Calculated properties

formula	space group	system	theory	remark	result	expt.
Y2Ni3ZnGa4	P-4m2	neutral Ni vacancy (5-fold site), 30-atom cell	DFT (LDA)	-	density of states N(E) averaged over approximately E_F ± 0.4 eV 0.624 states/eV per atom	-
Ca1 Mg1 O8 S2	P3̄m1	-	HSE06+BSE	-	E_B of the lowest-lying direct exciton 1.288 eV; E_opt (first bright exciton) 6.736 eV; index of refraction n at a wavelength of 589 nm accounting for electron-hole attraction 1.638	-
Ba1 F8 Mo2	Immm	-	hybrid DFT (HSE06)	not the ground state	formation enthalpy -2.91 eV per atom	-
Ba2 Cu1 O7 Si2	P4̄2₁m	-	DFT (r2SCAN)	-	atomic volume 15.3 Å³ per atom	volume = 15.19 Å³/atom (diffraction)
As1 Ba1 Tl1	P3m1	-	HISS+SOC	-	calculated VBM–CBM gap 1.14 eV	-
Br1 Cl3 Sb1	P1	neutral Cl-on-Br antisite defect (site 1 of 2), 30-atom supercell	RS-DDH	doubtful	calculated largest energy gap near the Fermi level 3.406 eV	-
K2GeCl6	I4/m	-	hybrid DFT (HSE06)	-	calculated highest occupied to lowest unoccupied eigenvalue gap 3.394 eV	-
Eu3 Pt2	R3̄	Sr replacing Eu (10-fold site), 1 in every 18 substituted	MACE-MPA-0 (machine-learned potential)	-	substitutional energy 0.37 eV	-
NiAs-type BaO(112̄0) surface	-	3.7 Å thick layer	DFT-PBEsol	-	specific surface energy 0.35 J/m^2	-
MgPt2Ga	P63/mmc	(11-20) surface, 10.6 Å film	DFT (r2SCAN)	-	electron work function 4.63 eV	-
Ga4 La3 Y1	P4/mmm	neutral C interstitial, 32-atom simulation cell, with respect to the elemental phases	PET-OMat-S (machine-learned potential)	-	E_form 0.32 eV	-
B1 La1 Pd4	P6/mmm	neutral Pd-on-La antisite defect (6-fold site), 36-atom simulation cell, with respect to the elemental phases	OFR2	doubtful: it includes the strain energy of another functional's geometry	E_form 4.38 eV	-
Bi1 In1 S1	C2/m	nanosheet, 3L	HSE06+D3	-	CBM depth below vacuum 3.65 eV	-
La2 Pt4 Si3 Sn1	P4̄m2	neutral La-on-Pt antisite defect (site 1 of 3), 30-atom supercell	rVV10	-	density of states N(E) averaged over approximately E_F ± 0.4 eV 0.474 states/eV per atom	-
As1 Cd1 In1 S1(112̄0) surface	R3m	12.7 Å thick layer	HISS	-	calculated VBM–CBM gap 1.96 eV	-
TaO2	P21/c	(001) surface, 10.1 Å film	hybrid DFT (HSE06)	-	calculated smallest valence-to-conduction band gap at the same k-point 1.538 eV	TaO2 (P42/mnm): band gap = 0.3 eV (film, spectroscopic ellipsometry)